Simulation summary

DFT-PBE predicts that trigonal RbAu<sub>3</sub>Se<sub>2</sub> (P-3m1, No. 164) (+1.5% uniaxial strain along [0001]) has a lattice constant a of 6.256 Å, a lattice constant c of 5.719 Å, a density of 7.146 g/cm³, a mean distance to the nearest neighbour of 2.695 Å, a shortest distance from Se to its first shell of neighbours of 2.475 Å and a longest distance from Se to its first shell of neighbours of 2.475 Å. Experiment gives unstrained RbAu3Se2 (P-3m1) a = 6.112 Å (single crystal, single-crystal diffraction).

PET-OMat-S (machine-learned potential) gives rhombohedral NaTaN<sub>2</sub> (R-3m, No. 166) a formation energy of -0.97 eV per atom.

DFT (r2SCAN) predicts that monoclinic SrZrAl<sub>8</sub> (C2/m, No. 12) has a volume of 20.1 Å³ per atom.

GFN1-xTB (tight binding) gives monoclinic PbSi<sub>5</sub>N<sub>8</sub> (Pm, No. 6) a computed smallest direct gap of 2.160 eV.

vdW-DF-cx gives monoclinic Li<sub>5</sub>TaO<sub>5</sub> (C2/m, No. 12) (+1.5% uniaxial strain along [100]) a computed smallest direct gap of 3.827 eV.

MACE-MPA-0 (machine-learned potential) gives cubic ScB<sub>3</sub>N<sub>4</sub> (P-43m, No. 215) a formation energy of -0.68 eV per atom.

DFT-PBE predicts that orthorhombic IrNiSi (Pnma, No. 62) has a formation energy of -0.53 eV per atom.

DFT-PBE gives MgCdZn2O4 (P3m1) (+2.25% biaxial strain in the (0001) plane, other dimensions held) (remark: doubtful: the gap is so narrow that the bands may be inverted) an electron effective mass of 0.13 electron masses.

DFT (r2SCAN) predicts that cubic Sn<sub>2</sub>RuTaO<sub>6</sub> (Fm-3m, No. 225) has a magnetic moment of 0.10 μB per atom.

DFT-PBEsol predicts that trigonal Li<sub>2</sub>MnF<sub>6</sub> (P-3m1, No. 164) (+2% biaxial strain in the (0001) plane) has a lattice constant a of 8.666 Å, a lattice constant c of 4.330 Å, a density of 3.233 g/cm³, a mean distance to the nearest neighbour of 1.863 Å, a shortest distance from Li to its first shell of neighbours of 2.005 Å and a longest distance from Li to its first shell of neighbours of 2.118 Å. Measurements on unstrained Li2MnF6 (P-3m1) find a = 8.42, c = 4.59 Å (diffraction).

PW91 gives ZrRuN2 (R-3m) a volume of 10.8 Å³ per atom.

DFT-PBE predicts that ScBP2 (C2/m) has a density of 3.312 g/cm³, a mean distance to the nearest neighbour of 2.082 Å, a lattice constant a of 10.64 Å, a lattice constant b of 3.225 Å, a lattice constant c of 7.474 Å and a β of the conventional cell of 113.0 °.

DFT-PBE gives A15 V3Pt (Pm-3n) (+3% uniaxial strain along [001]) a density of states within about 0.2 eV of the Fermi level of 1.397 states/eV per atom, an energy relative to the unstrained cell of 12.26 meV/atom and a uniaxial stress, positive in tension of 9.412 GPa.

r2SCAN+rVV10 gives tetragonal TiSiC<sub>2</sub> (P-4m2, No. 115) an electron effective mass of 0.52 electron masses.

PBEsol+D3(BJ)-ATM predicts that Ti2CSe2 (I4/mmm) (at 6 GPa) has a volume of 15.8 Å³ per atom.

DFT (r2SCAN) predicts that Ta5WN3 (Cm) has a mean distance from the W site to its 3 nearest neighbours of 2.128 Å.

DFT (LDA) predicts that trigonal Mg<sub>2</sub>CdZn<sub>3</sub>O<sub>6</sub> (P3m1, No. 156) has a computed band gap of 0.47 eV.

DFT-PBE gives C54 TiSi2 (Fddd) (+3% uniaxial strain along [001]) (remark: doubtful) an energy relative to the unstrained cell of 14.15 meV/atom.

DFT-PBEsol predicts that orthorhombic MgPbS<sub>2</sub> (Pmmn, No. 59) (+2% uniaxial strain along [100]) has a lowest optical phonon at the zone centre (negative if imaginary) of -67.28 cm⁻¹, a mean electronic relative permittivity of 9.611 and a long-wavelength refractive index (mean over directions) of 3.100.

rSCAN predicts that B2 IrAl (Pm-3m) has a volume of 13.4 Å³ per atom.

DFT (r2SCAN) predicts that cubic PbZrO<sub>3</sub> (Pm-3m, No. 221) has an electron effective mass of 0.29 electron masses.

DFT-PBEsol gives orthorhombic Pt<sub>3</sub>Ta<sub>2</sub>Se<sub>8</sub> (Pbam, No. 55) (-1% biaxial strain in the (001) plane) a computed band gap of 0.57 eV.

PBE+D3(BJ) gives Al4Te2SeS (P3m1) (-3% biaxial strain in the (0001) plane) a volume of 25.4 Å³ per atom.

vdW-DF-C09 predicts that a two-dimensional crystal of HfSSe (remark: doubtful) has an electron affinity of 5.18 eV.